{"formula": "GaAl3P3As", "case": "(11-20) film, about 10 Å thick (on the ordered crystal's own axes)", "xc": "HSE06", "valence band maximum below the vacuum level [eV]": 6.06}
{"formula": "As3 Cd2 K1 Zn2", "sg": "R-3m", "case": "(11-20) surface plane, slab thickness = 6.3 Å", "xc": "HSE12", "valence band maximum below the vacuum level [eV]": 4.78}
{"formula": "In1 K1 Te2", "sg": "I4/mcm", "case": "(100) surface plane, slab thickness = 4.3 Å", "xc": "HISS+SOC", "valence band maximum below the vacuum level [eV]": 6.06}
{"formula": "ordered Rb0.5Li0.5Cl", "sg": "P4/nmm", "case": "(100) surface plane, slab thickness = 4.7 Å", "xc": "HSE06", "valence band maximum below the vacuum level [eV]": 7.50}
{"formula": "TiSn3S2Se6", "sg": "Cm", "case": "sheet, 1 layer", "xc": "HSE06+D3", "valence band maximum below the vacuum level [eV]": 6.47}
{"formula": "orthorhombic antimony selenide", "case": "sheet, 1-layer-thick film", "xc": "LDA", "valence band maximum below the vacuum level [eV]": 5.24, "experimental value": "Sb2Se3 (orthorhombic, Pbnm setting, Pnma): ionisation energy 5.13 eV ((100) face, XPS valence band edge and secondary electron cut-off)"}
{"formula": "La2 N4 W1", "sg": "Fddd", "case": "(010) surface plane, slab thickness = 8.0 Å", "xc": "HSE06", "valence band maximum below the vacuum level [eV]": 4.81}
{"formula": "Ca1 Pb2 Te3", "sg": "Immm", "case": "(010) surface plane, slab thickness = 12.8 Å", "xc": "HSE12", "valence band maximum below the vacuum level [eV]": 4.92}